First-principles data

At the PET-MAD-S 1.6 (machine-learned potential) level, Mo in Fm-3m shows a volume of 16.0 Å³ per atom. Experiment gives Mo (Im-3m) a volume of 15.59 Å³/atom (diffraction). According to DFT (PBEsol), LiTiPb2O6 in R3 has a volume of 12.5 Å³ per atom. At the SevenNet-l3i5 (machine-learned potential) level, Fe2Si in No. 164 (under uniaxial strain of +1.6% in the [0001] direction) shows a volume of 10.9 Å³ per atom. At the DFT (PBEsol) level, GaTi2Mg in No. 119 shows a volume of 16.6 Å³ per atom. At the r2SCAN+D3(BJ) level, Ti2WS2Se4 in No. 156 shows a volume of 21.1 Å³ per atom. At the DFT (PBEsol) level, ordered Sc0.5Ga0.5N in No. 156 (pressurized to 3 GPa) shows a volume of 12.6 Å³ per atom. According to MACE-MPA-0 (machine-learned potential), NiTi7 in No. 139 has a volume of 16.0 Å³ per atom. According to DFT (PBEsol), BiSn2SbTe5 in No. 1 (P1 chemical order, 67% hetero-pairs) has a volume of 33.0 Å³ per atom. According to DFT (PBEsol), PdMn7N2 in No. 123 (remark: not the ground state; doubtful) has a volume of 10.6 Å³ per atom. At the r2SCAN meta-GGA level, NiCo2Fe5 in No. 139 shows a volume of 11.5 Å³ per atom. According to HSE06 hybrid DFT, Al4In3As6Sb in No. 44 has a volume of 25.9 Å³ per atom. At the r2SCAN+rVV10 level, Mo4VS4Se6 in No. 156 (remark: doubtful) shows a volume of 19.5 Å³ per atom.